Simulation summary

Zr6B2CS3 (space group P-1), H_i (q = 0) defect, 36 atoms/cell
functional: OFR2
density of states N(E) averaged over approximately E_F ± 0.4 eV: 0.329 states/eV per atom

SnTe2 (space group P-3m1)
functional: PET-OMat-S (machine-learned potential)
remark: doubtful: it relaxed to a cell whose proportions differ from the given one's by over 8%
average volume per atom: 31.7 Å3/atom

Mg5TiIr6, (001) film, about 13 Å thick ({110} on the underlying cubic axes)
functional: DFT-PBEsol
work function Φ: 4.15 eV

HfTiMoCu (space group P4mm)
functional: DFT (LDA)
density of states N(E) averaged over approximately E_F ± 0.2 eV: 0.918 states/eV per atom
average v_F: 3.448 10⁵ m/s

RbTlLiMnH6 (space group P3m1)
functional: rSCAN
largest local spin magnetic moment μ_spin: 2.057 Bohr magnetons

NaCl-type PuBi
functional: DFT-r2SCAN
remark: not the ground state
average volume per atom: 33.9 Å3/atom

CaMnFeGe2 (space group I-4m2)
functional: DFT-r2SCAN
cell parameter a: 4.055 angstrom
lattice constant c: 10.93 angstrom

NbSe4 (100) surface (space group P4/mcc), 11.8 Å thick film
functional: DFT-r2SCAN
density of states N(E) averaged over approximately E_F ± 0.2 eV: 0.392 states/eV per atom

laurionite-type HPbOI (010) surface, 8.3 Å thick film
functional: DFT-HSE06
calculated E_g: 3.73 eV

Sr2Ca2MgAg (space group P-1)
functional: DFT-PBEsol
density of states N(E) averaged over approximately E_F ± 0.4 eV: 0.996 states/eV per atom

Nb3In (110) surface (space group P4/mmm), 7.2 Å thick film
functional: DFT-HSE06
density of states N(E) averaged over approximately E_F ± 0.2 eV: 0.695 states/eV per atom

4Ha-TaSe2, two-dimensional crystal, 2 monolayers
functional: GAM
work function Φ: 5.27 eV
observed: TaSe2 (P63/mmc): work function 5.5 eV (film, 4 layers, in-situ ultraviolet photoemission)

Hf2ZrTiSe8 (space group C2/m)
functional: rVV10
formation enthalpy: -1.22 eV per atom

BaZn2Sb2 (11-20) surface (space group P-3m1), 4.5 Å thick film
functional: DFT-HSE06
calculated E_g (direct): 1.950 eV

red lead (Pb3O4), Ti_Pb defect (3-fold site), on 1 of 12 sublattice sites
functional: DFT (LDA)
calculated largest E_g near the Fermi energy: 1.387 eV
calculated E_gap (HOMO-LUMO): 1.387 eV
observed: undoped Pb3O4 (red lead, P42/mbc): band gap 2.25 eV

Ca2CoNi3P4 (space group P-4m2), Ca_Co (q = 0) defect, 40 atoms/cell
functional: DFT-PBEsol
remark: doubtful
total spin moment per cell: 1.449 Bohr magnetons

MgLa2FeO6 (space group R-3), Fe_Mg (q = 0) defect, relative to the pure elements, supercell of 40 atoms
functional: DFT-HSE06
remark: doubtful: it includes the strain energy of another functional's geometry
E_f: 2.09 eV

SrBiO3 (space group R-3), (11-20) surface, 9.1 Å film
functional: r2SCAN+D3(BJ)-ATM
surface energy γ: 0.74 J/m2

Pt2AuCu (space group P63/mmc), (11-20) surface, 4.1 Å film
functional: DFT-HSE06
calculated E_g: 0.00 eV

B5N4P (100) surface (space group I-4), 6.0 Å thick film
functional: DFT-HSE06
CBM depth below vacuum: 3.63 eV

FeCo2Ni (110) surface (space group P4mm), 5.2 Å thick film
functional: BEEF-vdW
work function Φ: 4.84 eV

Np2Rh2In (100) surface (space group P4/mbm), 11.2 Å thick film
functional: DFT (LDA)
density of states N(E) averaged over approximately E_F ± 0.2 eV: 3.035 states/eV per atom
DOS spin polarization near E_F: 77.58 %
largest local spin magnetic moment μ_spin: 3.375 Bohr magnetons

AgCuZnGeTe4 (space group I-4), Cd_Zn defect, on 1 of 5 sublattice sites
functional: vdW-DF2
density of states N(E) averaged over approximately E_F ± 0.4 eV: 0.203 states/eV per atom

Ca2Bi2SbPO8 (space group Cm)
functional: DFT-r2SCAN
remark: doubtful
directionally averaged hole effective mass (harmonic mean): 2.900 m0